Computed values

formula  symmetry  case  expt.  functional  remark  result
rhombohedral Cd₄ZnTe₅  R3m, #160  -  -  Stillinger-Weber (force field)  -  shear modulus (Hill average) 19.96 GPa; Young's modulus (Hill average) 52.18 GPa; elastic constant C11 76.47 GPa; elastic constant C12 32.62 GPa; elastic constant C13 28.61 GPa; elastic constant C33 73.62 GPa
orthorhombic In₃AlN₂Sb₂  Cmm2, #35  under 3 GPa pressure  -  rev-vdW-DF2  -  volume 22.0 Å³/atom
orthorhombic Ru₂ClBr₅  Amm2, #38  uniaxial [100] strain of -1.5%  -  PBE+D3(BJ)  -  lattice constant a 5.708 Å; lattice constant b 11.13 Å; lattice constant c 6.342 Å; density 5.250 g/cm³; mean distance to the nearest neighbour 2.446 Å; shortest distance from Br to its first shell of neighbours 2.484 Å
Ga5AlP5As  Cm  at 1 GPa  -  HSE06@PBE  -  theoretical band gap 1.21 eV
Ni4AgCuSn2  P4/mmm  -  -  PET-OMat-S (machine-learned potential)  -  shear modulus (Hill average) 29.11 GPa; Young's modulus (Hill average) 81.71 GPa; elastic constant C11 217.1 GPa; elastic constant C12 67.44 GPa; elastic constant C13 138.9 GPa; elastic constant C33 144.9 GPa
monoclinic GaAl₃As₄  Cm, #8  Cm site ordering, fraction of unlike pairs = 42%  -  PBEsol  -  lattice constant a 13.31 Å; lattice constant b 4.015 Å; lattice constant c 6.953 Å; density 4.087 g/cm³; mean distance to the nearest neighbour 2.457 Å
Li2O  Fm-3m  -  volume = 8.26 Å³/atom (diffraction)  WC  -  volume 8.4 Å³/atom
trigonal Cd₃S₂Se  P3m1, #156  -  -  PBEsol  doubtful: it includes the strain energy of another functional's geometry  formation energy -0.58 eV/atom